Simulation summary

Task: estimate the DFT (PBEsol) result for La2MnTi3O10 [#119].
Answer: average volume per atom 12.3 Å³/atom

Q: What does PET-OMat-S (machine-learned potential) give for cadmium oxide [#216] ((001) plane strained biaxially by -1.5%) (remark: without LO-TO splitting)?
A: The ω_max(Γ) is 332 cm⁻¹.
Measurements on unstrained CdO (rocksalt, Fm-3m) find a highest zone-centre phonon of 262 cm⁻¹ (infrared measurements).

Q: What does r2SCAN meta-GGA give for HfTi3O8 [Pmmm]?
A: The average volume per atom is 11.0 Å³/atom.

Task: estimate the r2SCAN meta-GGA result for InCr2SbO8 [#15].
Answer: calculated band gap on the k-point mesh, which may exceed the true gap (0 if below 0.1 eV) 0.00 eV

Task: estimate the rev-vdW-DF2 result for orthorhombic lanthanum scandate.
Answer: E_f -3.79 eV per atom

Task: estimate the DFT (PBEsol) result for Fe3CoNi [#42] ((100) plane strained biaxially by -1.2%).
Answer: a-axis lattice constant 2.897 Å, b lattice parameter 3.881 Å, cell length c 19.32 Å, ρ_calc 8.722 g cm⁻³, average nearest-neighbor distance ⟨d_NN⟩ 2.407 Å and minimum first-shell coordination distance d_min of Co 2.411 Å

Task: estimate the EAM (force field) result for Fe3Ni2 [#123] ((001) plane strained biaxially by +2.4%) (remark: doubtful: it relaxed to a cell whose proportions differ from the given one's by over 8%).
Answer: average volume per atom 10.7 Å³/atom

Task: estimate the vdW-DF-cx result for NaLiP2F12 [#166] (lattice fixed to that of NaLiSb2F12).
Answer: calculated lowest direct bandgap 6.593 eV

Task: estimate the DFT (PBEsol) result for an atomically thin sheet of ordered W0.5Mo0.5Te2 (+4% in-plane biaxial strain).
Answer: WF 4.71 eV

Task: estimate the SevenNet-l3i5 (machine-learned potential) result for PbSi7C8 [P3m1].
Answer: Voigt–Reuss–Hill shear modulus 106.5 GPa, E_Hill 271.0 GPa, second-order elastic constant C11 361.6 GPa, second-order elastic constant C12 140.9 GPa, second-order elastic constant C13 99.43 GPa and second-order elastic constant C33 378.2 GPa

Task: estimate the Stillinger-Weber (force field) result for CdZnSSe [#160] (under biaxial strain of +1% in the (0001) plane, other dimensions fixed).
Answer: minimum optical phonon frequency ω_min at the Γ point (imaginary modes negative) 93.07 cm⁻¹

Task: estimate the PET-OMAD-S (machine-learned potential) result for TaReS3Te [#156] (remark: doubtful: it includes the strain energy of another functional's geometry).
Answer: E_f -0.61 eV per atom

Q: What does r2SCAN meta-GGA give for defect chalcopyrite cadmium gallium selenide (under biaxial strain of -3% in the (001) plane, other dimensions fixed)?
A: The electron effective mass is 0.17 m_e.
Measurements on unstrained CdGa2Se4 (I-4) find an electron mass of 0.14 m_e (single crystal, 13 K, analysis of measured exciton spectra).

Q: What does MACE-MPA-0 (machine-learned potential) give for ordered Si0.5Ge0.5 [#164]?
A: The E_f is 0.02 eV per atom.

Task: estimate the DFT (PBE) result for an atomically thin sheet of indium monosulfide (-1.5% in-plane uniaxial strain perpendicular to the shortest lattice vector).
Answer: calculated energy band gap 1.75 eV

Task: estimate the DFT (PBE) result for ordered Hf0.5Zr0.5N [#156].
Answer: mean density of states in a window of roughly ±0.4 eV centred on E_F 0.263 states/eV per atom

Q: What does HSE06@PBE give for cubic CsO4Cl (uniaxial strain ε = +1% along [110])?
A: The calculated lowest direct bandgap is 7.202 eV.

Q: What does MACE-MPA-0 (machine-learned potential) give for InAlSb2 [P-4m2] (-1.5% biaxial strain in the (001) plane) (remark: without LO-TO splitting)?
A: The ω_max(Γ) is 287 cm⁻¹.

Task: estimate the DFT (PBEsol) result for perovskite SrTaNO2 [I4/mcm] (-1.2% biaxial strain in the (001) plane) (remark: doubtful).
Answer: electron effective mass 0.45 m_e

Q: What does Stillinger-Weber (force field) give for wurtzite cadmium telluride [#186] ((0001) plane strained biaxially by -3%)?
A: The average volume per atom is 33.0 Å³/atom.
Measurements on unstrained CdTe (F-43m) find a volume of 34.01 Å³/atom (diffraction).

Q: What does r2SCAN meta-GGA give for InLiO [P-42m] (remark: doubtful: it includes the strain energy of another functional's geometry)?
A: The E_f is -1.03 eV per atom.

Q: What does DFT (PBE) give for Pb4SnSeTe4 [Imm2] (-1.2% uniaxial strain along [001])?
A: The a-axis lattice constant is 4.594 Å, the b lattice parameter is 6.478 Å, the cell length c is 22.67 Å, the ρ_calc is 7.565 g cm⁻³, the average nearest-neighbor distance ⟨d_NN⟩ is 3.189 Å and the minimum first-shell coordination distance d_min of Sn is 3.100 Å.

Q: What does SevenNet-l3i5 (machine-learned potential) give for FeCo7 [#187] ((0001) plane strained biaxially by +1.6%)?
A: The elastic strain energy is 4.969 meV/atom and the average in-plane stress (tensile positive) is 4.763 GPa.

Task: estimate the DFT (PBEsol) result for HfTi2VO8 [P2/m].
Answer: total magnetic moment per atom 0.08 μB per atom